WC run on Li4CuNBrCl (Imm2), +1% biaxial strain in the (010) plane finished: mean atomic volume = 17 Å3/atom
OFR2 run on VCrNi8 (P4/m) finished: mean atomic volume = 11 Å3/atom
MACE-MPA-0 (machine-learned potential) run on Cu3N (Pm-3m) finished: mean atomic volume = 14 Å3/atom; vs experimental value: volume 13.87 Å³/atom (diffraction)
optPBE-vdW run on ordered MgS0.25Te0.75 (R3m) finished: mean atomic volume = 31 Å3/atom
PET-MAD-S 1.6 (machine-learned potential) run on Pd3Cd (Pm-3m) finished: mean atomic volume = 16 Å3/atom
r2SCAN run on YCoAl5 (P4/mmm), +2% uniaxial strain along [100] finished: mean atomic volume = 17 Å3/atom
PBEsol run on fergusonite YTaO4 (C2/c), uniaxial strain ε = +3% along [100] finished: mean atomic volume = 12 Å3/atom; vs experimental value: unstrained YTaO4 (P2/c): volume 12.21 Å³/atom (diffraction)
PET-MAD-S 1.6 (machine-learned potential) run on Ta2ZnAl (Amm2), (001) in-plane biaxial strain of +3% finished: mean atomic volume = 17 Å3/atom
PBEsol run on Ti2Mn3Fe (R-3m) finished: mean atomic volume = 12 Å3/atom
optB88-vdW run on Ti2IrSi2 (Immm) finished: mean atomic volume = 15 Å3/atom
MS0 run on CaCd2ZnSe4 (R3m), under an applied pressure of 4 GPa finished: mean atomic volume = 27 Å3/atom
vdW-DF2 run on Ru2Pt (P-62m) finished: mean atomic volume = 16 Å3/atom
EAM (force field) run on Ti5MoCo4 (P4/mmm), (110) in-plane biaxial strain of +1.5% finished: mean atomic volume = 15 Å3/atom
HSE06+D3 run on As2Se3 (P-3m1), (0001) in-plane biaxial strain of +0.8% finished: mean atomic volume = 23 Å3/atom; vs experimental value: unstrained As2Se3 (P21/c): volume 25.62 Å³/atom (diffraction)
r2SCAN+D3(BJ) run on ZrSn2S2Se4 (C2/m), under an applied pressure of 2 GPa finished: mean atomic volume = 24 Å3/atom
r2SCAN+D3(BJ) run on 1T-NbTe2, uniaxial strain ε = -1% along [1-100] finished: mean atomic volume = 27 Å3/atom; vs experimental value: unstrained NbTe2 (C2/m): volume 26.20 Å³/atom (diffraction)
r2SCAN run on Na2YSbTe4 (P2/m) finished: mean atomic volume = 32 Å3/atom
MACE-MPA-0 (machine-learned potential) run on Ti4AlO2S (P-6m2) (remark: doubtful: it relaxed to a cell whose proportions differ from the given one's by over 8%) finished: mean atomic volume = 13 Å3/atom
MACE-MPA-0 (machine-learned potential) run on CaMgAu2Al (I-4m2) finished: mean atomic volume = 22 Å3/atom
HSE12s run on cubic Mg2Si, under an applied pressure of 1.5 GPa finished: mean atomic volume = 21 Å3/atom; vs experimental value: Mg2Si (Fm-3m) at ambient pressure: volume 21.34 Å³/atom (diffraction)
PBEsol run on Cu2BeSiS3Se (Cm) finished: mean atomic volume = 17 Å3/atom
HSE06 run on In3AlGa3SbAs6 (Cm) finished: mean atomic volume = 26 Å3/atom
HISS run on D03 Fe3Ga, under an applied pressure of 2 GPa finished: mean atomic volume = 13 Å3/atom; vs experimental value: Fe3Ga (Pm-3m) at ambient pressure: volume 12.67 Å³/atom (diffraction)
r2SCAN run on Na2La2SSe3 (P3m1) finished: mean atomic volume = 29 Å3/atom